Task: estimate the PBEsol result for Ag₂NiSn (space group F-43m, cubic) (-1.5% [001] uniaxial strain).
Answer: density of states within about 0.2 eV of the Fermi energy 0.416 states/eV per atom, average Fermi velocity 8.031 10⁵ m/s, total energy per atom referenced to zero strain 0.490 meV per atom and axial stress under uniaxial loading (tensile positive) -0.313 GPa

Task: estimate the PBE result for Pd4GeSi3 (space group Pm).
Answer: cell volume per atom 15.4 Å³ per atom

Q: What does PBE give for Sr3NiIrO6 (space group R-3c)?
A: The theoretical electronic band gap is 0.00 eV.

Task: estimate the GFN1-xTB (tight binding) result for SnSi₅ (space group Imm2, orthorhombic) (-3% equibiaxial strain in (001)).
Answer: cell volume per atom 22.6 Å³ per atom

Task: estimate the PBE result for La₁₀Ge₃Si₃ (space group P-62m, hexagonal).
Answer: formation energy -0.62 eV atom⁻¹

Q: What does PBE give for Sr₃CrN₃ (space group P6₃/m, hexagonal) (+3% [1-100] uniaxial strain)?
A: The cell volume per atom is 20.2 Å³ per atom.

Q: What does PBE+D3(BJ) give for MoSeTe (space group P3m1) (+1.5% biaxial strain in the (0001) plane)?
A: The lattice constant a is 3.436 Å, the lattice parameter c is 26.26 Å, the density is 7.485 g/cc, the mean distance to the closest neighbouring atom is 2.621 Å, the shortest Mo–neighbor distance in the first coordination shell is 2.552 Å and the maximum distance from Mo to its first-shell neighbors is 2.715 Å.

Task: estimate the PBEsol result for InAl₂Sb₃ (space group P3m1, trigonal).
Answer: density 4.808 g/cc, mean distance to the closest neighbouring atom 2.683 Å, lattice constant a 4.430 Å, lattice parameter c 10.85 Å and mean distance between the antimony site and the 4 closest atoms 2.714 Å

Task: estimate the PBEsol result for SnGe (space group F-43m) (at 6 GPa).
Answer: H − H(Pmma) -27.77 meV per atom

Q: What does HSE06 give for an ultrathin sheet of VReS₄ (+1% in-plane biaxial strain)?
A: The theoretical direct band gap is 1.781 eV.

Task: estimate the PBEsol result for InGaO₃ (space group R-3, rhombohedral).
Answer: cell volume per atom 11.2 Å³ per atom
As measured, InGaO3 (P63/mmc) has a volume of 11.42 Å³/atom (diffraction).

Q: What does LDA give for BaSrHf₂O₆ (space group P4/mmm, tetragonal) (+3% equibiaxial strain in (001))?
A: The theoretical electronic band gap is 3.28 eV.

Task: estimate the PBEsol result for La₂Pd₂ZnSn (space group Pc, monoclinic) (remark: without LO-TO splitting).
Answer: highest phonon wavenumber at q = 0 (without LO–TO splitting) 212 cm^-1

Task: estimate the HSE06@PBE result for N-phase sodium niobate (+1.5% [0001] uniaxial strain).
Answer: theoretical electronic band gap 4.77 eV
When unstrained NaNbO3 (perovskite, Pbcm) is measured, the band gap is 3.3 eV.

Q: What does LAK give for Ge₂S₃Se (space group P3m1, trigonal) (remark: doubtful: the gap is so narrow that the bands may be crossed or inverted)?
A: The theoretical direct band gap is 0.870 eV.

Task: estimate the PBE0@PBE result for HfZrSi₂O₈ (space group I-4m2, tetragonal) (+0.8% equibiaxial strain in (001)).
Answer: theoretical electronic band gap 7.52 eV

Q: What does PBEsol give for Ga₂AlN₃ (space group Cm, monoclinic) (uniaxially strained by +3% along [100], zero transverse strain)?
A: The harmonic mean of the directional hole effective masses is 0.518 m_0, the total energy per atom referenced to zero strain is 10.29 meV per atom and the axial stress under uniaxial loading (tensile positive) is 9.925 GPa.

Q: What does r²SCAN give for Li2PtGa (space group F-43m)?
A: The cell volume per atom is 13.6 Å³ per atom.
Experimentally, it has a volume of 13.97 Å³/atom (diffraction).

Task: estimate the HSE06@PBE result for Sn2S3Se (space group Pmc21) (+2% uniaxial strain along [010]).
Answer: theoretical direct band gap 1.584 eV

Task: estimate the MACE-MPA-0 (machine-learned potential) result for CuAlSb₂P₂ (space group C2, monoclinic).
Answer: lowest q = 0 optical phonon frequency ν_opt (minus sign if imaginary) 36.34 cm^-1

Q: What does r²SCAN give for Fe₂Co₃Cu₃ (space group P4mm, tetragonal) (+3.6% equibiaxial strain in (001))?
A: The density of states within about 0.2 eV of the Fermi energy is 0.688 states/eV per atom, the spin polarization near E_F is -57.77 % and the largest single-site spin moment (m_max) is 3.021 μB.

Q: What does LDA (VWN) give for FeNiB (space group Ima2, orthorhombic) (+1.2% equibiaxial strain in (001))?
A: The density of states within about 0.2 eV of the Fermi energy is 0.816 states/eV per atom, the spin polarization near E_F is -34.54 % and the largest single-site spin moment (m_max) is 1.693 μB.

Task: estimate the PBEsol result for KMnAs (space group P4/nmm, tetragonal).
Answer: density 4.016 g/cc, mean distance to the closest neighbouring atom 2.758 Å, lattice constant a 4.175 Å, lattice parameter c 8.016 Å and mean distance between the arsenic site and the 4 closest atoms 2.507 Å
When it is measured, a = 4.382 Å (powder, 14 K, neutron diffraction).

Q: What does PBEsol give for zinc-blende ZnS (space group F-43m) (+2.4% uniaxial strain along [111], other dimensions held)?
A: The mean distance to the closest neighbouring atom is 2.335 Å, the shortest Zn–neighbor distance in the first coordination shell is 2.335 Å and the maximum distance from Zn to its first-shell neighbors is 2.351 Å.